First-principles data

Within HSE12s, In₂Te₅ (diindium pentatelluride) [No. 87] (-4.5% equibiaxial strain in (001), other strain components zero) is found to have a lowest optical phonon at the zone centre (negative if imaginary) of 44.25 cm⁻¹.

ZnCd₃SeTe₃ [No. 160] was studied in r2SCAN meta-GGA, where its density equals 5.603 g/cm³, its mean distance to the nearest neighbour equals 2.722 Å, its lattice constant a equals 4.478 Å, its lattice constant c equals 44.25 Å and its mean distance from the Zn site to its 4 nearest neighbours equals 2.652 Å.

Within PET-OMat-S (machine-learned potential), 4H-germanium [No. 194] (-1.6% uniaxial deformation along [11-20]) is found to have a lowest optical phonon at the zone centre (negative if imaginary) of 46.69 cm⁻¹.

BaSrIrNiO6 [F-43m] was studied in TPSS, where its hole mass (harmonic mean over directions) equals 1.865 m_e and its largest spin moment on one atom equals 1.699 μB.

Within DFT (PBEsol), Y₂PtCu [No. 38] is found to have a bulk modulus of 93 GPa.

MgHg₃SSe₂Te [No. 8] (-2.4% equibiaxial strain in (100)) was studied in r2SCAN meta-GGA (remark: without LO-TO splitting), where its top optical phonon equals 351 cm-1.

MoZr₃Nb₂N₆ [No. 187] was studied in r2SCAN meta-GGA, where its resistivity from phonons at 300 K (in the basal plane) equals 65.59 μΩ cm, its resistivity from phonons at 300 K (along c) equals 103.8 μΩ cm, its electron-phonon coupling constant λ equals 0.747 and its electrons' mean free path at 300 K equals 3.304 nm.

rhombohedral lanthanum gallium oxide [No. 167] (+1.2% equibiaxial strain in (0001)) was studied in r2SCAN meta-GGA, where its static permittivity equals 31.9. When LaGaO3 (Pnma) is measured, the static permittivity is 27 (by microwave measurement, on a polycrystal).

Within PET-OMat-S (machine-learned potential), Ti3MoCu2 [P4/mmm] is found to have a bulk modulus of 132 GPa.

Within r2SCAN meta-GGA, Fr₂K₃Cl₅ [No. 12] is found to have a calculated smallest direct gap of 5.100 eV.

Within DFT (PBEsol), GaAlB₂N₄ [No. 38] (-1.6% equibiaxial strain in (001)) (remark: without LO-TO splitting) is found to have a top optical phonon of 962 cm-1.

4H-SiC [P63mc] (at 5 GPa) was studied in PET-OMAD-S (machine-learned potential), where its shear modulus (Hill average) equals 179.9 GPa, its Young's modulus (Hill average) equals 429.4 GPa, its elastic constant C11 equals 500.4 GPa, its elastic constant C12 equals 132.3 GPa, its elastic constant C13 equals 67.99 GPa and its elastic constant C33 equals 562.9 GPa. Experimentally, SiC (4-layer polytype, P63mc) at ambient pressure has a Young's modulus of 453 GPa (ceramic, mixed 4H/6H, powder with 1.69 wt% O, 3.20 g/cm3). Experimentally, SiC (4H, P63mc) at ambient pressure has a C13 of 52 GPa (300 K). Experimentally, SiC (hexagonal (4H, 6H), P63mc) at ambient pressure has a C11 of 502 GPa (single crystal, one value given for both 4H and 6H), a C12 of 95 GPa (single crystal, one value given for both 4H and 6H) and a C33 of 565 GPa (single crystal, one value given for both 4H and 6H). Experimentally, SiC (phase not stated) at ambient pressure has a shear modulus of 186 GPa.

CaTlSbBr₅Cl [No. 1] was studied in DFT (PBEsol), where its mean electronic relative permittivity equals 4.226 and its long-wavelength refractive index (mean over directions) equals 2.056.

Within PET-MAD-S 1.6 (machine-learned potential), K2CN2 [C2/m] is found to have an energy of formation of -0.64 eV/atom.

Within DFT (PBEsol), La2PtPdP2 [P-6m2] (+2% biaxial strain in the (0001) plane, other dimensions held) is found to have a lowest optical phonon at the zone centre (negative if imaginary) of 57.27 cm⁻¹.

Sc2AgZn [P4/mmm] was studied in DFT (PBEsol), where its resistivity times mean free path, ρλ (mean over directions) equals 14.27 10⁻¹⁶ Ω m², its resistivity times mean free path, ρλ (in the basal plane) equals 12.11 10⁻¹⁶ Ω m², its resistivity times mean free path, ρλ (along c) equals 22.21 10⁻¹⁶ Ω m², its Poisson's ratio (Hill average) equals 0.293, its longitudinal speed of sound in a polycrystal equals 4.944 km/s and its transverse speed of sound in a polycrystal equals 2.675 km/s.